Crystal, Symmetry, System, Functional, Result, lab value
ZnCdGa4O8, F-43m, -, HSE06@PBE, theoretical min. direct gap 3.604 eV, -
stumpflite (PtSb), -, -, r2SCAN meta-GGA, density of electronic states g(E) within roughly 0.2 eV on either side of the Fermi level 0.445 states/eV per atom; mean carrier speed at the Fermi energy 7.923 10⁵ m/s, -
ScNbO4, Cmmm, on the lattice of GaNbO4, GGA-PBE, theoretical energy band gap 2.23 eV, "unstrained ScNbO4 (monoclinic wolframite-type, P2/c): band gap 4.8 eV (powder, UV-vis diffuse reflectance)"
HfZrTi2O8, C222, -, PET-MAD-S 1.6 (machine-learned potential), average volume per atom 12.8 Å³/atom, -